| Compound | Symmetry | Case | expt. | Method | Remark | Result |
|---|---|---|---|---|---|---|
| tetragonal Nb1 S5 Ta1 | I4mm, #107 | - | - | PBEsol | - | length of lattice vector a 6.435 Å; cell parameter along the c axis 11.36 Å; mass density 3.066 g/cc; ⟨d_NN⟩ 2.312 Å |
| hexagonal Li1 O2 Sc1 | P-6m2, #187 | - | - | LDA | doubtful | CBM effective mass 0.83 m_e |
| monoclinic Mn1 O2 S2 Ta1 | Pm, #6 | at a pressure of 8 GPa | - | r2SCAN | - | average DOS within approximately ±0.2 eV of the Fermi level 0.146 states/eV per atom; near-E_F spin polarization 77.90 %; largest single-site spin moment (m_max) 3.829 μ_B |
| face-centered cubic Pt | - | at a pressure of 5 GPa | - | LDA+SOC | - | average DOS within approximately ±0.2 eV of the Fermi level 1.593 states/eV per atom; mean Fermi velocity ⟨v_F⟩ 4.029 10⁵ m/s |
| vacancy-ordered double perovskite Cs2SnCl6 | - | under uniaxial strain of +2.4% in the [001] direction | - | PBEsol+D3(BJ) | doubtful | harmonic average of the effective mass of holes over crystal directions 1.642 m_e |
| rutile TiO2 | - | +4.5% [100]/[001] shear strain | unstrained TiO2 (rutile, P42/mnm): band gap 3.0 eV (bulk) | HSE06 | - | calculated energy band gap 3.38 eV |
| rhombohedral Ga3 O6 Sc1 | R-3, #148 | ordered, space group R-3, 29% unlike pairs | - | MACE-MPA-0+D3(BJ) (machine-learned potential) | - | energy relative to the R3 ordering 0.771 meV atom⁻¹ |
| HfZrN2 | P-6m2 | - | - | PET-OMat-S (machine-learned potential) | - | formation energy -1.77 eV atom⁻¹ |
| monoclinic Co4 Mn3 P4 W1 | Pm, #6 | - | - | SevenNet-0 (machine-learned potential) | - | formation energy -0.65 eV atom⁻¹ |
| tetragonal La2 O6 Ru1 Ti1 | P4/mmm, #123 | - | - | LDA | - | mass density 7.392 g/cc; ⟨d_NN⟩ 2.076 Å; length of lattice vector a 3.916 Å; cell parameter along the c axis 7.659 Å; Ru-site bond length averaged over the 6 nearest neighbours 1.957 Å |
| 2H-SiC | P63mc | -0.75% biaxial strain in the (0001) plane | unstrained SiC (P63mc): volume 10.34 Å³/atom (diffraction) | PBE | - | volume per atom 10.4 Å3/atom |
| GaInN2 | P3m1 | - | - | LDA | - | volume per atom 13.1 Å3/atom |